How well do first-principles methods describe KCu2NbSe4 (Ama2)?

### Volume
| source | value | notes |
|---|---|---|
| measured | 25.42 Å³/atom | diffraction |
| r2SCANh | 26.26 Å³/atom | calculated |
| MACE-MPA-0 (machine-learned potential) | 27.57 Å³/atom | calculated |
| GGA-PBE | 27.11 Å³/atom | calculated |
| PET-OMat-S (machine-learned potential) | 26.81 Å³/atom | calculated |
| r²SCAN | 26.19 Å³/atom | calculated |
| r2SCAN+rVV10 | 25.27 Å³/atom | calculated |